Simulation summary

When MoS₈SnW₂ (P6̄m2) is calculated with GFN1-xTB (tight binding) (remark: doubtful: it relaxed to a cell whose proportions differ from the given one's by over 8%), the C33 is 98.37 GPa and the C44 is 4.75 GPa.

When HfO₇Sr₃Ti (I4mm) is calculated with DFT (PBEsol), the mean atomic volume is 13.7 Å³ per atom.

When N₈Si₅Zr (Pm) is calculated with DFT (PBE), the heat of formation is -0.99 eV/atom.

We ran DFT (PBE) on Ta3WC2N2 (Cm) (+1.2% biaxial strain in the (100) plane) and found that its mean atomic volume is 11.2 Å³ per atom.

When AuSbSn₈ (C222) (at 2 GPa) is calculated with DFT (PBE) (remark: doubtful), the DOS near EF (about ±0.2 eV) is 0.538 states/eV per atom.

When BN (P-6m2) is calculated with DFT (LDA), the computed bandgap energy is 4.16 eV. In experiments on it, the optical gap is 6.04 eV (deep-UV cryogenic micro-photoluminescence of the exciton).

When NbReS₈W₂ (P3m1) is calculated with PBE+D3(BJ) (remark: doubtful), the net spin moment is 0.04 μB/atom.

When Ag₂AuSn (P3m1) (under biaxial strain of +0.5% in the (0001) plane) is calculated with MACE-MPA-0 (machine-learned potential), the mean atomic volume is 20.4 Å³ per atom.

We ran PET-MAD-S 1.6 (machine-learned potential) on Zr4S4SeTe3 (R3m) and found that its B0 is 38 GPa.

We ran HSE06@PBE on Hg₃MgS₆Zn₂ (P3m1) (constrained to the CdHg₃Zn₂S₆ lattice) and found that its computed lowest direct bandgap is 1.169 eV.

We ran MACE-MPA-0 (machine-learned potential) on Ag₇AuInPb (Pm) and found that its lowest Γ-point phonon frequency excluding acoustic modes (imaginary reported as negative) is 18.25 1/cm.

We ran DFT (PBE) on N₄NbTaV₂ (Pm) ([100] axis strained uniaxially by -1.5%) and found that its mean atomic volume is 9.8 Å³ per atom.

We ran DFT (r2SCAN) on Hf₃O₈Zr (Pm3̄m) and found that its computed lowest direct bandgap is 3.966 eV.

When Hf₂Se₆Zr (P3̄m1) (under biaxial strain of -1.2% in the (0001) plane) is calculated with PBE+D3(BJ), the mean atomic volume is 23.8 Å³ per atom.

We ran DFT (PBEsol) on Co₃RuSi₈ (Cmmm) (ε_biax = -2.25% in the (001) plane, all other strains zero) and found that its DOS near EF (about ±0.4 eV) is 0.368 states/eV per atom and its mean biaxial stress (tension positive) is -10.79 GPa.

When Ge₅N₈Si (Pm) (under biaxial strain of +1.5% in the (010) plane) is calculated with BLYP, the CBM effective mass is 0.29 mₑ.